First-principles data

[PET-MAD-S 1.6 (machine-learned potential)] MoSeTe (space group Pm), chlorine-for-selenium substitution (Cl_Se) (site 1 of 4), site fraction 1/8 (remark: doubtful: it includes the strain energy of another functional's geometry): substitution energy E_sub = -0.81 eV
[PBEsol] MgZnO2 (space group R3m), (11-20) surface, 8.2 Å film: valence band maximum below the vacuum level = 5.29 eV
[PBE] LaNbO8Si2(100) (space group I-4m2), 3.5 Å thick film: valence band maximum below the vacuum level = 6.66 eV
[r2SCAN] CdZnTe2 (space group P3m1), (11-20) surface, 8.8 Å film: γ_surf = 0.22 J m⁻²
[PET-OMat-S (machine-learned potential)] C54 titanium disilicide(001) (space group Fddd), 8.6 Å thick film: γ_surf = 1.70 J m⁻²
[PBEsol] Pt-Pd compound Pt3Pd2 (space group C2/m), nickel-for-palladium substitution (Ni_Pd), site fraction 1/12: lattice parameter a = 8.655 Å, lattice parameter b = 3.888 Å, lattice constant c = 6.130 Å, doped-site bond distance d_avg, averaged over the 12 nearest neighbours = 2.714 Å, change in average atomic volume = -0.787 %
[PW91] rock-salt thallium monochloride (space group Fm-3m): volume = 33.6 Å3/atom; vs experiment: TlCl (Pm-3m): volume = 29.68 Å³/atom (diffraction)
[LAK] Mg2Cd3Te5 (space group P1), Se substituting for Te (site 5 of 5), 1 in 15: theoretical width of the largest electronic gap close to E_F = 1.625 eV, theoretical occupied-unoccupied gap = 1.625 eV; vs experiment: Cd0.6Mg0.4Te (alloy, F-43m): band gap = 2.35 eV (film, 5 K)
[PBE] delta-tungsten mononitride, neutral interstitial carbon atom (C_i), 36-atom supercell, W-rich conditions: formation enthalpy = 2.60 eV
[HSE06] AsGaInSb(11-20) (space group P3m1), 4.3 Å thick film: valence band maximum below the vacuum level = 5.60 eV
[r2SCAN] B20 osmium monosilicide(001), 4.8 Å thick film: work function = 5.05 eV
[PBEsol] GaAlP2 (space group P3m1), (11-20) surface, 5.8 Å film: γ_surf = 0.90 J m⁻²